Ba4Se3S (Pm-3m, cubic) was studied in PBEsol, where its E_form equals -2.1 eV/atom.

Within PBEsol, tetragonal PbTiO3 (P4mm) is found to have an ε_s of 78. Experimentally, it has a static permittivity of 190 (ceramic, bulk).

Within PBE, CaCdCoAs2 (I-4m2) is found to have an average volume per atom of 20 Å³ per atom.

Within LDA, V4NbC5 (I4/mmm, tetragonal) (on the lattice of Ta4NbC5) is found to have an electronic density of states near the Fermi level (within about 0.2 eV) of 0.739 states/eV per atom.

Within PET-OMAD-S (machine-learned potential), β-pyrochlore CsOs2O6 (+3% biaxial strain in the (001) plane) is found to have an average volume per atom of 15 Å³ per atom.

Within optB88-vdW, MoSeTe (P-6m2) is found to have a lowest optical-branch frequency at the BZ center (negative for an imaginary mode) of 20.85 cm^-1.

Within LDA, PbSnSeTe (R3m, rhombohedral) (-2.4% biaxial strain in the (0001) plane) is found to have a lowest optical-branch frequency at the BZ center (negative for an imaginary mode) of 54.01 cm^-1.

Within PBEsol, Co2NiSi6 (P-3m1, trigonal) (-1% biaxial strain in the (0001) plane) is found to have an average volume per atom of 12 Å³ per atom.

Within r2SCAN, Ge3Si5C4 (Pm, monoclinic) (+2.4% biaxial strain in the (100) plane) is found to have a largest Si–ligand distance in the first coordination shell of 2.486 angstrom and a lattice strain Δd/d_0 of the (100) planes of -2.084 %.

Within MACE-MPA-0 (machine-learned potential), W2In2GaC (Amm2, orthorhombic) (remark: without LO-TO splitting) is found to have a top zone-centre optical mode of 399 cm^-1.

PtSn4-type IrSn4 was studied in PET-OMat-S (machine-learned potential), where its average volume per atom equals 24 Å³ per atom. Experimentally, IrSn4 (I41/acd) has a volume of 22.66 Å³/atom (diffraction).

Within SCAN, fluorite-type Al2Cu (Fm-3m, cubic) (+1% biaxial strain in the (111) plane) is found to have an electronic density of states near the Fermi level (within about 0.2 eV) of 0.270 states/eV per atom and a mean magnitude of the group velocity on the Fermi surface of 11.84 10⁵ m/s.

Within GLLB-SC, a sheet of PbSnS2 (+0.75% biaxial strain in its plane) is found to have an effective mass of electrons of 0.23 m_e.

A freestanding sheet of BiSnSbS4 was studied in PBEsol (remark: doubtful), where its orientationally averaged effective hole mass (harmonic average) equals 0.878 m_e.

Within PBEsol, SnGe3Si2N8 (Pm, monoclinic) (-0.8% biaxial strain in the (001) plane) is found to have a largest Si–ligand distance in the first coordination shell of 1.804 angstrom and a lattice strain Δd/d_0 of the (001) planes of 0.511 %.

Within PBEsol, Pb3SnSeTe3 (P4/mmm, tetragonal) is found to have an average volume per atom of 31 Å³ per atom.

HgZn2PSb (P4mm, tetragonal) (on the lattice of HgZn2PAs) was studied in r2SCAN+rVV10 (remark: doubtful), where its electronic density of states near the Fermi level (within about 0.2 eV) equals 0.328 states/eV per atom.

Within r2SCAN, BePbF4 (Pnma, orthorhombic) is found to have an effective mass of electrons of 0.81 m_e.

InGaTe3 (C2/m, monoclinic) was studied in r2SCAN, where its average volume per atom equals 32 Å³ per atom.

Within revTPSS, Sn3PbGe4Si4 (Cm, monoclinic) is found to have a calculated electronic band gap of 0.0 eV.

GeSi3O8 (C2, monoclinic) (-2% uniaxial strain along [001]) was studied in PBEsol, where its unit-cell parameter a equals 7.109 angstrom, its cell length b equals 7.102 angstrom, its unit-cell parameter c equals 6.870 angstrom, its theoretical density equals 2.728 g cm⁻³, its average nearest-neighbor distance equals 1.634 angstrom and its minimum distance from O to its nearest neighbors equals 1.620 angstrom.

tetragonal ZrO2 (+1.5% uniaxial strain along [001]) was studied in PBEsol, where its mean lateral strain ε_lat equals -0.160 %.

Cu2O (Pn-3m) (+1.2% biaxial strain in the (111) plane) was studied in PBE, where its unit-cell parameter a equals 4.314 angstrom, its theoretical density equals 5.925 g cm⁻³, its average nearest-neighbor distance equals 1.867 angstrom, its minimum distance from Cu to its nearest neighbors equals 1.864 angstrom, its largest Cu–ligand distance in the first coordination shell equals 1.870 angstrom and its lattice strain Δd/d_0 of the (111) planes equals -2.086 %. In the lab, unstrained Cu2O (Pn-3m) shows a density of 6 g/cm³ (293 to 298 K). In the lab, unstrained Cu2O (cubic, Pn-3m) shows a = 4.26 Å.

Ta3Hg (Pm-3m, cubic) was studied in revPBE, where its electronic density of states near the Fermi level (within about 0.2 eV) equals 1.173 states/eV per atom and its mean magnitude of the group velocity on the Fermi surface equals 3.916 10⁵ m/s.

Within CHGNet 0.3.0 (machine-learned potential), Ti2Rh3Co3 (P-4m2, tetragonal) (+1.5% biaxial strain in the (001) plane) is found to have an E_strain of 1.674 meV per atom and a mean in-plane normal stress in the tension-positive convention of 1.392 GPa.

Al2InN3 (Immm, orthorhombic) (on the lattice of Sc2InN3) was studied in PBE, where its average nearest-neighbor distance equals 2.163 angstrom and its average Al-site bond length (6 nearest neighbors) equals 2.249 angstrom.

TiAgGa2 (Fm-3m, cubic) was studied in PET-OMat-S (machine-learned potential), where its E_form equals -0.1 eV/atom.

Ge2Mn3O8 (P2_1/c, monoclinic) was studied in r2SCAN, where its highest spin moment of any atom equals 4.500 μ_B.

Within HSE06@PBE, NaSr2O6Br (Fm-3m, cubic) (on the lattice of NaSr2O6I) is found to have a calculated direct band gap of 2.610 eV.

ScInO3 (R32, rhombohedral) was studied in r2SCAN, where its average volume per atom equals 12 Å³ per atom.

Ca2ZrTiO6 (P4/mmm, tetragonal) was studied in rigid-ion Morse (force field), where its average volume per atom equals 13 Å³ per atom.

KLaTi2O6 (Amm2, orthorhombic) (at 2 GPa) was studied in PBE, where its largest O–ligand distance in the first coordination shell equals 2.032 angstrom and its volumetric strain equals -1.547 %.